{"formula": "Mg3InAlO6", "sg": "R3m", "xc": "SevenNet-l3i5 (machine-learned potential)", "Voigt–Reuss–Hill shear modulus [GPa]": 53.97, "Young's modulus (Voigt–Reuss–Hill average) [GPa]": 142.5, "C11 [GPa]": 206.9, "C12 [GPa]": 104.2, "C13 [GPa]": 85.69, "C33 [GPa]": 223.2}
{"formula": "W2V2S3Se5", "sg": "Pm", "xc": "PBE+D3(BJ)", "mass per unit volume [g/cc]": 7.185, "nearest-neighbor distance averaged over all atoms [Å]": 2.411, "a-axis length [Å]": 5.600, "cell length b [Å]": 3.233, "lattice parameter c [Å]": 12.26, "β angle of the conventional unit cell [degrees]": 90.34}
{"formula": "Sc4C2Ge", "sg": "R3m", "xc": "r²SCAN+rVV10", "remark": "doubtful: it includes the strain energy of another functional's geometry", "ΔHf [eV atom⁻¹]": -0.33}
{"formula": "KLaC2O6", "sg": "Cm", "case": "-1.5% biaxial strain in the (001) plane", "xc": "HSE06@PBE", "remark": "doubtful", "computed lowest direct band-gap energy E_dir [eV]": 7.699}
{"formula": "rock-salt CoH", "xc": "DFT (PBE)", "mean density of states in a window of roughly ±0.2 eV centred on EF [states/eV per atom]": 0.600, "average vF [10⁵ m/s]": 3.545, "spin polarization near the Fermi level [%]": -58.80, "maximum spin magnetic moment on a single atom [μ_B]": 1.302, "expt.": "ordered moment 1.3 μB (powder, for Co)"}
{"formula": "CaNbAsO6", "sg": "P312", "xc": "DFT (PBE)", "effective mass of electrons [m0]": 0.65}
{"formula": "HfTaSiGe", "sg": "Pm", "xc": "r2SCAN meta-GGA", "mean density of states in a window of roughly ±0.2 eV centred on EF [states/eV per atom]": 0.469}
{"formula": "Li2TiWO6", "sg": "R3", "xc": "DFT (PBEsol)", "hole conductivity effective mass (directional harmonic mean) [m0]": 1.889}
{"formula": "Ti2Nb3N5", "sg": "C2/m", "case": "+1% uniaxial strain along [100]", "xc": "r2SCAN meta-GGA", "mean density of states in a window of roughly ±0.2 eV centred on EF [states/eV per atom]": 0.404, "energy relative to the unstrained structure [meV per atom]": 0.518, "stress along the uniaxial loading direction (positive for tension) [GPa]": 2.206}
{"formula": "HfTi2VO8", "sg": "Cm", "xc": "PET-OMat-S+D3(BJ) (machine-learned potential)", "Voigt–Reuss–Hill shear modulus [GPa]": 51.09, "Young's modulus (Voigt–Reuss–Hill average) [GPa]": 139.0, "Voigt-Reuss-Hill Poisson ratio ν_VRH": 0.360, "vL (polycrystal) [km s⁻¹]": 6.865, "shear sound speed (polycrystalline) [km s⁻¹]": 3.209, "elastic Debye temperature θD [K]": 461.8}
{"formula": "L11 PtCo", "sg": "R-3m", "xc": "DFT (PBE)", "magnetization M [μ_B/atom]": 1.09, "expt.": "PtCo (tetragonal, P4/mmm): saturation moment per atom 1.18 μB"}
{"formula": "In4ScAlN6", "sg": "P3m1", "case": "under an applied pressure of 20 GPa", "xc": "PET-OMat-S (machine-learned potential)", "volume [Å3/atom]": 13.2}